DFT results

Ag2GeSSe2 in Cmc2_1 was studied in DFT-HSE06, where its cell volume per atom equals 24.8 Å³/atom.
Al2ZrO5 in Cmcm was studied in DFT-HSE06, where its cell volume per atom equals 11.1 Å³/atom.
CuSrBaAsO in Pm was studied in SOGGA11, where its cell volume per atom equals 24.3 Å³/atom.
Within MACE-MPA-0 (machine-learned potential), the Mn-Co-Ni compound MnCo2Ni12 in C2/m is found to have a cell volume per atom of 11.0 Å³/atom.
RuPd3Si2Ge2 in Pm was studied in DFT-r2SCAN, where its cell volume per atom equals 15.0 Å³/atom.
titanium platinum silicide (Ti2PtSi2) in P4/mbm was studied in DFT-HSE06, where its cell volume per atom equals 14.5 Å³/atom.
Within DFT-PBEsol, lanthanum yttrium germanide (LaYGe3) in Cmcm is found to have a cell volume per atom of 22.8 Å³/atom.
Pd2NiIn3 in P4/mmm was studied in HSEsol, where its cell volume per atom equals 16.1 Å³/atom.
AlCo4Si3Ge4 in I-42m was studied in DFT-PBEsol, where its cell volume per atom equals 13.7 Å³/atom.
the Ti-Zn-Al compound Ti5Zn2Al in I4/mmm was studied in DFT-r2SCAN, where its cell volume per atom equals 15.9 Å³/atom.
Hg4Mg2Se5S in P1 was studied in DFT-HSE06, where its cell volume per atom equals 27.8 Å³/atom.
Sc3Ti5N8 in R-3m was studied in DFT-PBEsol, where its cell volume per atom equals 9.9 Å³/atom.
calcium nickel aluminum silicide (Ca3NiAl3Si2) in P-62m was studied in DFT-r2SCAN, where its cell volume per atom equals 19.5 Å³/atom.
BaSrHfS4 in P21/m was studied in DFT-HSE06, where its cell volume per atom equals 29.3 Å³/atom.
Within DFT-r2SCAN, InAg2CuP2O8 in C2/m is found to have a cell volume per atom of 12.2 Å³/atom.
Within MACE-MPA-0 (machine-learned potential), the Ir-Co compound Ir3Co in P-6m2 is found to have a cell volume per atom of 13.8 Å³/atom.
Within DFT (LDA), La3GeS2 in Immm is found to have a cell volume per atom of 25.9 Å³/atom.
Mo2O2I7Cl in P1 was studied in rev-vdW-DF2, where its cell volume per atom equals 29.3 Å³/atom.
Within PET-MAD-S 1.6 (machine-learned potential), Sc8TeS3 in I4mm is found to have a cell volume per atom of 22.0 Å³/atom.
When Ca5Au2 (C2/c) is measured, the volume is 31.50 Å³/atom (diffraction). Within PET-MAD-S 1.6 (machine-learned potential), the Ca-Au compound Ca5Au2 in C2/c is found to have a cell volume per atom of 31.6 Å³/atom.
the Co-Ru-Ni-Cu compound Co2RuNiCu3 in Amm2 was studied in SevenNet-0 (machine-learned potential), where its cell volume per atom equals 11.8 Å³/atom.
tungsten nickel silicide (WNiSi) in Pnma was studied in DFT-PBEsol, where its cell volume per atom equals 12.5 Å³/atom.
Within DFT-r2SCAN, zirconium titanium nitride (Zr5TiN) in Cm is found to have a cell volume per atom of 19.8 Å³/atom.
the Au-Sn-Bi compound Au2SnBi in Pmmn was studied in SevenNet-l3i5 (machine-learned potential) (remark: doubtful: it relaxed to a cell whose proportions differ from the given one's by over 8%), where its cell volume per atom equals 25.0 Å³/atom.
AlGa4P4Sb in Cm was studied in GFN1-xTB (tight binding), where its cell volume per atom equals 23.4 Å³/atom.
Within DFT-HSE06, copper niobium vanadium oxide (Cu2NbVO6) in R3 is found to have a cell volume per atom of 10.9 Å³/atom.
Within MACE-MPA-0 (machine-learned potential), barium rhodium antimonide (BaRh2Sb) in R-3m is found to have a cell volume per atom of 25.7 Å³/atom.
the Pu-Pt compound PuPt in Cmcm was studied in PET-OMat-S (machine-learned potential), where its cell volume per atom equals 22.7 Å³/atom.
Within DFT-HSE06, Pb3Zn2S5 in C2/m is found to have a cell volume per atom of 25.5 Å³/atom.
Within r2SCAN+D3(BJ), SiGeS4 in I4_1/a is found to have a cell volume per atom of 21.4 Å³/atom.
Within DFT-HSE06, copper nickel oxide (Cu3NiO4) in Fmmm is found to have a cell volume per atom of 10.6 Å³/atom.
the Cu-Ni-Al compound Cu3NiAl6 in Amm2 was studied in DFT-PBEsol, where its cell volume per atom equals 13.5 Å³/atom.